Calculated properties

## 3C-SiC, +2.25% equibiaxial strain in (110)
r²SCAN results
cell volume per atom: 10.7 Å^3/atom
experiment: unstrained SiC (F-43m): volume 10.35 Å³/atom (diffraction)

## zinc-blende GaAs (F-43m)
TASK results
electron effective mass m*: 0.08 m0
experiment: electron mass 0.07 m_e (band edge)